Simulation summary

| crystal | space group | measured | functional | remark | magnetization M [μB/atom] |
|---|---|---|---|---|---|
| delafossite CrPdO2 | - | - | DFT (r2SCAN) | - | 0.00 |
| Al3MnTa2 | P6_3/mmc | - | DFT (r2SCAN) | - | 0.00 |
| PbCoSi | F-43m | - | DFT (r2SCAN) | - | 0.00 |
| Si5Te6 | R-3m | - | r2SCAN+D4 | - | 0.00 |
| W2Sr3O9 | C2/c | - | hybrid DFT (HSE06) | - | 0.00 |
| AgPm2 | P4/mmm | - | DFT (r2SCAN) | 4f moments left out | 0.00 |
| Rb3NbO8 | I-42m | - | r2SCANh | - | 0.00 |
| Pb2TiO4 | Pnma | - | hybrid DFT (HSE06) | - | 0.00 |
| HoN | Fm-3m | saturation moment per atom 4.6 μB (0 K) | DFT (r2SCAN) | 4f moments left out | 0.00 |
| VLa3O6 | Cmc2_1 | - | r2SCAN+U | the magnetic order is undecided | 0.20 |
| CdGe2As2 | R-3m | - | r2SCAN+rVV10 | - | 0.00 |
| Al2MgSiN4 | I-42m | - | rev-vdW-DF2 | - | 0.00 |
| VTa3O8 | Cm | - | DFT (r2SCAN) | - | 0.00 |
| PbCl2-type ThS2 | - | - | optB86b-vdW | - | 0.00 |
| rock salt MgSe | Fm-3m | - | r2SCAN+rVV10 | - | 0.00 |
| In2AlP3 | Imm2 | - | DFT (r2SCAN) | - | 0.00 |
| RhSr2O3 | Immm | - | r2SCAN+rVV10 | - | 0.00 |
| Zr2Hf2O | C2/m | - | DFT (r2SCAN) | - | 0.00 |
| GaPt8 | I4/mmm | - | DFT (r2SCAN) | - | 0.00 |
| Zr6PtSb2 | P-62m | - | DFT (r2SCAN) | - | 0.00 |
| In2Mg2Se5 | P-3m1 | - | r2SCAN+rVV10 | - | 0.00 |
| Co12YB6 | R-3m | saturation moment per atom 0.2837 μB (magnetization) | DFT (r2SCAN) | - | 0.51 |
| CdMg4Te5 | P3m1 | - | hybrid DFT (HSE06) | - | 0.00 |
| Zr3CaO | Cmcm | - | DFT (r2SCAN) | - | 0.00 |
| Ge2TeS | Pm | - | r2SCAN+rVV10 | - | 0.00 |
| Ca(IO3)2·H2O | P21/c | - | r2SCAN0 | - | 0.00 |
| AlBi3S6 | P2_1/m | - | r2SCAN+rVV10 | - | 0.00 |
| BeZn3Se4 | P-43m | - | hybrid DFT (HSE06) | - | 0.00 |
| GaP | - | - | r2SCANh | - | 0.00 |
| BaRhCu2 | R3m | - | DFT (r2SCAN) | - | 0.00 |
| Gd2EuSe4 | I-42d | - | DFT (r2SCAN) | the magnetic order is undecided | 0.00 |
| AlInO3 | R-3 | - | DFT (r2SCAN) | - | 0.00 |